{"compound": "CrSn2", "space_group": "P6422", "method": "MACE-MPA-0 (machine-learned potential)", "remark": "not the ground state", "average volume per atom [Å³ per atom]": 22, "measured": "CrSn2 (Fddd): volume 19.60 Å³/atom (diffraction)"}
{"compound": "B-niobium pentoxide", "space_group": "C2/c", "method": "HSE06@PBE", "calculated electronic band gap [eV]": 4.5, "measured": "Nb2O5 (phase not stated): band gap 3.4 eV (approximate)"}